monoclinic potassium tetrabromozincate (#11) by r2SCAN+rVV10 → volume per atom 32.0 Å3/atom; vs experimental value: volume 33.26 Å³/atom (291 K, diffraction)
monoclinic LiAgIn$_{2}$S$_{4}$ (#7) by r2SCAN+rVV10 → volume per atom 23.4 Å3/atom
LiIr2O6 (C2/c) by r²SCAN → volume per atom 13.0 Å3/atom
monoclinic KTlPbO$_{2}$ (#12) by r2SCAN+rVV10 → volume per atom 20.6 Å3/atom
orthorhombic ZnBe$_{2}$Se$_{3}$ (#36) by r²SCAN → volume per atom 18.9 Å3/atom
triclinic (SF$_{2}$)(N$_{3}$S$_{3}$F$_{3}$) (#1) by r2SCAN+rVV10 → volume per atom 16.4 Å3/atom
tetragonal SrBi$_{2}$O$_{4}$ (#139) by r2SCAN+rVV10 → volume per atom 17.4 Å3/atom
Cs2TlMnCl6 (R-3m) by PBE+U → volume per atom 31.8 Å3/atom